According to DFT-r2SCAN, YCo3O6 (#63) has a V/N of 10.7 Å^3/atom.

According to HSE06+D3, Ba3MgCd5As6 (#62) has a V/N of 25.6 Å^3/atom.

According to DFT-r2SCAN, Ruddlesden–Popper Sr3Ti2O7 has a V/N of 12.9 Å^3/atom. As measured, it has a volume of 12.92 Å³/atom (diffraction).

According to DFT-r2SCAN, TiNi (Fd-3m) (no spin) has a V/N of 13.5 Å^3/atom. Experimentally, TiNi (P21/m) has a volume of 13.64 Å³/atom (diffraction).